DFT results

Q: What does r2SCAN give for IrMg2Zn2 in C2/c?
A: The average volume per atom is 16 Å³/atom.

Task: estimate the SevenNet-0 (machine-learned potential) result for GaKTe2 in I-42d.
Answer: average volume per atom 38 Å³/atom

Task: estimate the PBEsol result for a (101)-oriented Ba3Mg2 surface in P4/mmm (t_film = 4.2 Å).
Answer: work function 2.6 eV

In experiments on SnO2 (Pbcn), the band gap is 3.74 eV (film, optical transmission).
Task: estimate the RS-DDH result for a substitutional Cd impurity at the Sn site in α-PbO2-type tin(IV) oxide in Pbcn (site fraction 1/8).
Answer: calculated widest band gap in the vicinity of the Fermi level 1.606 eV, calculated E_LUMO − E_HOMO 1.582 eV, net spin magnetisation per cell 2 Bohr magnetons and highest spin moment of any atom 0.352 Bohr magnetons

Task: estimate the r2SCAN result for Al3GaN4 in P-1.
Answer: a 2.888 angstrom, b 5.002 angstrom and c 9.581 angstrom

Q: What does PBEsol give for As substituting for Ge (site 1 of 3) in Sr2PdNi3Ge4 in C222 (1 in 12)?
A: The electronic DOS in a window of about ±0.4 eV centered on the Fermi energy is 0.580 states/eV per atom.

Q: What does PBEsol give for a (100)-oriented Ce2InPd2 surface in P4/mbm (t_film = 3.8 Å)?
A: The surface energy is 1.4 J/m^2.

Q: What does PET-MAD-S 1.6 (machine-learned potential) give for neutral Ga on the Ti site in GaTi2Zn in P4/mmm (32 atoms per supercell, pure elements as reference)?
A: The defect formation enthalpy ΔHf is 0.5 eV.

Task: estimate the HISS result for a (110)-oriented Sr3YZn4 surface in P4/mmm (t_film = 13.2 Å).
Answer: work function 3.0 eV

Task: estimate the r2SCAN result for LaMg3 in P63/mmc.
Answer: a 6.957 angstrom, c 5.245 angstrom, crystallographic density Dx 3.200 g/cm³, avg. NN distance rNN 3.274 angstrom and smallest interatomic separation 3.243 angstrom

Task: estimate the r2SCAN+SOC result for P substituting for S in Y6ZnTe3S2 in C2/m (1 in 6).
Answer: electronic DOS in a window of about ±0.4 eV centered on the Fermi energy 0.381 states/eV per atom

Task: estimate the PBEsol result for the (100) surface of TaW5 in C2/m (19.0 Å film).
Answer: work function 4.3 eV